Simulation summary

* Al2GaP3 (space group P3m1), temperature: 300: r2SCAN+rVV10 lattice thermal conductivity in its best direction at 300 K by the Boltzmann equation in r2SCAN 59.13 W/(m K), mean lattice thermal conductivity with one isotope of each element at 300 K by the Boltzmann equation in r2SCAN 53.19 W/(m K), share of the heat-carrying phonons' scattering that is by four-phonon collisions at 300 K by the Boltzmann equation in r2SCAN 6.4 %, free path beyond which half of the heat is carried at 300 K by the Boltzmann equation in r2SCAN 248.2 nm, lattice thermal conductivity along a at 300 K by the Boltzmann equation in r2SCAN 59.13 W/(m K), lattice thermal conductivity along b at 300 K by the Boltzmann equation in r2SCAN 59.13 W/(m K)
* PbCd3Ca4 (space group I4/mmm), pH: 7: a Pourbaix diagram (r2SCAN, with tabulated energies of ions and oxides) driving force to decompose in water at pH 7 and 1.23 V 4.71 eV per atom, share of its atoms other than O and H that dissolve or leave as gas at pH 7 and 1.23 V 88 %, volume of the solids with oxygen that it turns into at pH 7 and 1.23 V, over its own 0.2
* LuAsO4 (space group I41/amd), start: r²SCAN: G0W0@r2SCAN least direct gap by G0W0 from r2SCAN 7.09 eV, excess of the least direct gap over the band gap by G0W0 from r2SCAN 0.05 eV
* InScS3 (space group Fddd), temperature: 600, bands: hse06, carriers: holes, doping: 19: AMSET without the carriers' screening of phonons (r2SCAN's bands fitted to HSE06's, with spin-orbit coupling) Seebeck coefficient with 10¹⁹ holes per cm³ at 600 K by AMSET 497 μV/K, peak power factor with holes at 600 K by AMSET 7.4 μW/(cm K²), peak power factor with holes at 600 K by AMSET along the best axis 8.3 μW/(cm K²), ratio of the best axis's peak power factor with holes at 600 K by AMSET to the worst axis's at that doping 1.2, peak figure of merit with holes at 600 K for an assumed lattice 0.35
* Ti4CN3 (space group I4/mmm): r2SCAN-L net magnetic moment 0.00 μB per atom
* RaGe4O9 (space group P321): a photodiode's simulation (drift-diffusion, with HSE06's gap and AMSET on r2SCAN's bands) photodiode bandwidth 2.80 GHz, bandwidth-efficiency product 2.80 GHz, saturation current density 221.8 A/cm², quantum efficiency at 193 nm 100 %
* cubic perovskite NbBaO3: r²SCAN resistivity at 300 K of a square wire 8 nm wide in r2SCAN, with any correction for spin-orbit coupling 20.6 μΩ cm, Drude lifetime of the electrons at 300 K 22.6 fs, phonon-limited resistivity at 77 K by Ziman's formula in r2SCAN, with any correction for spin-orbit coupling 0.51 μΩ cm, plasma energy in r2SCAN 4.67 eV, rise of the phonon-limited resistivity with temperature at 300 K in r2SCAN, with any correction for spin-orbit coupling 0.504 % per K, ratio of the highest to the lowest resistivity by direction in r2SCAN, with any correction for spin-orbit coupling 1.00
* InPd2Dy2 (space group P4/mbm): r²SCAN (remark: 4f levels left out) computed band gap 0.00 eV